DFT results

DFT (PBEsol) gives ScCu<sub>2</sub>GaO<sub>4</sub> [#149] an energy of formation of -1.89 eV per atom.
DFT (LDA) predicts that antiperovskite Gd<sub>3</sub>AlC (+1% biaxial strain in the (001) plane) has a density of states within about 0.2 eV of the Fermi level of 0.522 states/eV per atom, a spin polarisation near the Fermi level of -19.31 % and a largest spin moment on one atom of 6.954 μB.
DFT (PBEsol) gives hafnium oxysulfide (HfOS) [#198] (+1.5% biaxial strain in the (001) plane, other dimensions held) a hole mass (harmonic mean over directions) of 0.599 m_e, an energy relative to the unstrained cell of 6.687 meV/atom and a mean in-plane stress, positive in tension of 4.881 GPa.
HSE06@PBE gives RuO4 [P-43n] (at 1 GPa) a calculated smallest direct gap of 3.632 eV.
r²SCAN+D3(BJ)-ATM+SOC predicts that cubic perovskite sodium metatantalate (at 16 GPa) (remark: doubtful) has a hole mass (harmonic mean over directions) of 1.529 m_e.
DFT (PBEsol) predicts that PbLaScO<sub>4</sub> [#107] (-1.5% uniaxial strain along [001]) has an energy relative to the unstrained cell of 0.529 meV/atom and a uniaxial stress, positive in tension of -0.750 GPa.
PBE+D3(BJ) predicts that a sheet of SnSSe (-1.2% biaxial strain in its plane) has an energy relative to the unstrained cell of 3.639 meV/atom and a mean in-plane stress, positive in tension of -1.054 N/m.
PET-MAD-S 1.6 (machine-learned potential) gives γ-TiCu (at 6 GPa) a lowest optical phonon at the zone centre (negative if imaginary) of 189.4 cm⁻¹.
PBE+D3(BJ) gives AgAl<sub>5</sub>S<sub>8</sub> [#216] (at 6 GPa) a volume of 17.2 Å³ per atom.
DFT (LDA) gives a sheet of MoSeTe (+1.2% biaxial strain in its plane) a lowest optical phonon at the zone centre (negative if imaginary) of 136.5 cm⁻¹.
DFT (PBEsol) gives BaPbZr<sub>2</sub>O<sub>6</sub> [#25] (+1% uniaxial strain along [001]) a hole mass (harmonic mean over directions) of 0.714 m_e, an energy relative to the unstrained cell of 0.786 meV/atom and a uniaxial stress, positive in tension of 1.854 GPa.
SCAN predicts that Rb<sub>2</sub>CdHfS<sub>4</sub> [#187] (remark: doubtful: the average over energy may be far from the value at the Fermi level itself, and can even change the other way) has a density of states within about 0.2 eV of the Fermi level of 0.430 states/eV per atom.
rVV10 predicts that ordered Sn<sub>0.25</sub>Ge<sub>0.75</sub>S<sub>0.5</sub>Se<sub>0.5</sub> [#6] has an energy of formation of -0.39 eV per atom.
DFT (PBEsol) gives LaZnFeO4 [R3m] a volume of 13.4 Å³ per atom.
DFT (PBE) gives baddeleyite-type hafnium(IV) oxide a shortest distance from Hf to another atom of 2.052 Å.
MACE-MPA-0 (machine-learned potential) gives Sc<sub>3</sub>GaAs<sub>4</sub> [#156] (remark: doubtful) a bulk modulus of 58 GPa.
hybrid DFT (HSE06) predicts that ordered TiSi<sub>0.5</sub>Ge<sub>0.5</sub>O<sub>4</sub> [#44] has a calculated smallest direct gap of 3.210 eV.
MS2 predicts that Ga<sub>2</sub>CS [#160] (+2% uniaxial strain along [0001]) has a mean electron mass of 0.33 electron masses.
DFT (r2SCAN) gives iron diboride (FeB<sub>2</sub>) [#62] (+1% biaxial strain in the (010) plane) a lattice constant a of 4.840 Å, a lattice constant b of 4.763 Å, a lattice constant c of 3.752 Å, a density of 5.948 g/cm³, a mean distance to the nearest neighbour of 1.828 Å and a shortest distance from B to its first shell of neighbours of 1.731 Å.
As measured, GeO2 (rutile, P42/mnm) has a band gap of 4.68 eV (10 K, optical absorption). rVV10 gives GeO2 [C2221] a calculated smallest direct gap of 2.942 eV.
SevenNet-0 (machine-learned potential) gives NaLaZr<sub>2</sub>O<sub>6</sub> [#121] (+3% biaxial strain in the (001) plane, other dimensions held) an energy relative to the unstrained cell of 23.17 meV/atom and a mean in-plane stress, positive in tension of 8.331 GPa.
DFT (PBEsol) predicts that BaHgF<sub>4</sub> [#166] (on the lattice of BaCdF4) has a mean distance to the nearest neighbour of 2.417 Å and a mean distance from the Hg site to its 8 nearest neighbours of 2.438 Å.
DFT (PBE) gives a sheet of germanium(II) selenide (GeSe) (+0.8% biaxial strain in its plane) an ionization potential of 4.42 eV.
DFT (LDA) predicts that RuRhCo2 [P3m1] (+1.5% biaxial strain in the (0001) plane) has a density of states within about 0.2 eV of the Fermi level of 1.066 states/eV per atom, a mean Fermi velocity of 3.607 10⁵ m/s, a spin polarisation near the Fermi level of -4.55 %, a largest spin moment on one atom of 1.478 μB, an energy relative to the unstrained cell of 9.012 meV/atom and a mean in-plane stress, positive in tension of 8.090 GPa.
DFT (r2SCAN) predicts that Au<sub>5</sub>Cu<sub>3</sub>Sn<sub>8</sub> [#12] (-0.75% biaxial strain in the (001) plane) has a longest distance from Cu to its first shell of neighbours of 2.827 Å and a strain normal to the (001) plane of 0.822 %.
DFT (LDA) predicts that ZnSiN2 [R3m] has a calculated band gap of 1.04 eV.
DFT (PBEsol) predicts that scrutinyite-type tin(IV) oxide (+1% biaxial strain in the (010) plane) has a longest distance from O to its first shell of neighbours of 2.115 Å and a strain normal to the (010) plane of -0.946 %.
MACE-MPA-0 (machine-learned potential) gives GaAlSe<sub>3</sub> [#148] a lowest optical phonon at the zone centre (negative if imaginary) of 39.95 cm⁻¹.
SevenNet-0 (machine-learned potential) gives sodium yttrium tetrafluoride (NaYF<sub>4</sub>) [#166] a lowest optical phonon at the zone centre (negative if imaginary) of 89.94 cm⁻¹.
DFT (PBEsol) gives CdMn4S5 [R-3m] (+1.5% biaxial strain in the (0001) plane) a density of states within about 0.2 eV of the Fermi level of 0.460 states/eV per atom, a spin polarisation near the Fermi level of -20.23 %, a largest spin moment on one atom of 3.980 μB and a mean in-plane stress, positive in tension of 1.798 GPa.
DFT (r2SCAN) gives ordered Hf<sub>0.5</sub>Zr<sub>0.25</sub>Ti<sub>0.25</sub>Si [#6] (+3% biaxial strain in the (001) plane) a longest distance from Ti to its first shell of neighbours of 2.846 Å and a strain normal to the (001) plane of -2.310 %.
DFT (PBE) gives BaPbZrNbO<sub>6</sub> [#47] a density of states within about 0.2 eV of the Fermi level of 0.305 states/eV per atom.